DFT results

According to PBE+D2, CsCl-type FeAl (pressurized to 2.5 GPa) has a density of states within about 0.2 eV of the Fermi level of 1.047 states/eV per atom, a mean Fermi velocity of 3.295 10⁵ m/s, a spin polarisation near the Fermi level of -73.36 % and a largest spin moment on one atom of 0.697 μB. Experiment gives FeAl (Pm-3m) at ambient pressure an ordered moment of 0 μB (for Fe).

At the rev-vdW-DF2 level, CsKSnCl6 in F-43m (-2.4% uniaxial strain along [001]) shows a mean electron effective mass of 0.46 m_e.

At the PBEsol level, ZrNbN₂ in P4/mmm (-4.5% (001) biaxial strain, out-of-plane dimension fixed) shows a mean distance to the nearest neighbour of 2.128 Å, a shortest distance from Nb to its first shell of neighbours of 2.128 Å and a longest distance from Nb to its first shell of neighbours of 2.227 Å.

According to LDA, dhcp Al in P6₃/mmc has a volume of 15.9 Å³/atom. In the lab, Al (Fm-3m) shows a volume of 16.41 Å³/atom (diffraction).

At the PBE+U level, KAgNiO₂ in Cccm shows a largest spin moment on one atom of 1.760 μB.

According to WC, MnCoPt₃Fe₃ in P4̄m2 has a net magnetic moment of 1.85 μB/atom.

At the r2SCAN level, Ti3NbSi4 in Pmmm shows a volume of 14.8 Å³/atom.

At the PBE level, CoAl in P2₁3 (same cell size and shape as CoSi) shows a mean distance to the nearest neighbour of 2.311 Å and a mean distance from the Al site to its 13 nearest neighbours of 2.549 Å.